ordered Ge1.5Si1.5N4 (P31c) by PBE0@PBE -> calculated minimum direct band gap 5.938 eV
B7N2P3As2 (Imm2) by PET-OMat-S (machine-learned potential) -> minimum optical phonon frequency ω_min at the Γ point (imaginary modes negative) 69.07 cm^-1
Ni8As6BiSb (Fmm2), -3% strain applied along the [001] axis by GGA-PBE -> a 7.565 angstrom, cell length b 10.34 angstrom, unit-cell parameter c 12.69 angstrom, density ρ 8.364 g cm⁻³, average nearest-neighbor distance ⟨dNN⟩ 2.444 angstrom, shortest Sb–X distance (X in the first shell) 2.537 angstrom
α-tin, +1.6% strain along [001], no Poisson relaxation by GFN1-xTB (tight binding) -> minimum optical phonon frequency ω_min at the Γ point (imaginary modes negative) 209.8 cm^-1
TiNbC2 (P4/mmm) by PBE+rVV10L -> DOS within ~0.2 eV of EF 0.328 states/eV per atom, average band velocity magnitude at EF 6.141 10⁵ m/s
TiMoN (P3m1) by GGA-PBEsol -> volume per atom 12 A^3/atom
PdAuSn8 (C222), -1.6% uniaxial strain along [010] by GGA-PBEsol -> volume per atom 24 A^3/atom
Ba3WS6 (Fm-3m) by PET-OMat-S (machine-learned potential) -> formation energy -1.2 eV per atom
ordered InSb0.25As0.75 (P-43m) by GGA-PBE -> B0 45 GPa
ordered W0.25Mo0.75S2 (P-6m2), (0001)-plane biaxial strain: +2%, cell clamped out of plane by GFN1-xTB (tight binding) (remark: doubtful: it relaxed to a cell whose proportions differ from the given one's by over 8%) -> mh* (harmonic average over directions) 0.837 mₑ, strain energy 8.652 meV per atom, mean in-plane normal stress in the tension-positive convention 3.807 GPa
WSe3 (tungsten triselenide) (P4/nmm) by GGA-PBEsol -> volume per atom 33 A^3/atom
InGaO3 (P6_3/mmc), -0.8% isotropic strain within the (0001) plane by LDA -> volume per atom 11 A^3/atom; vs observed: unstrained InGaO3 (P63/mmc): volume 11.42 Å³/atom (diffraction)
rutile germania by WC -> minimum optical phonon frequency ω_min at the Γ point (imaginary modes negative) 102.7 cm^-1
PtCo (R-3m), in the RuCo lattice by GGA-PBEsol -> calculated band gap 0.0 eV; vs observed: unstrained PtCo (P4/mmm): band gap 0 eV (metallic, no gap)
YZnTlC2 (P-4m2) by rev-vdW-DF2 -> calculated band gap 0.0 eV
HfNb2CN2 (P-3m1) by GGA-PBEsol -> a 3.146 angstrom, unit-cell parameter c 7.687 angstrom, density ρ 10.19 g cm⁻³, average nearest-neighbor distance ⟨dNN⟩ 2.200 angstrom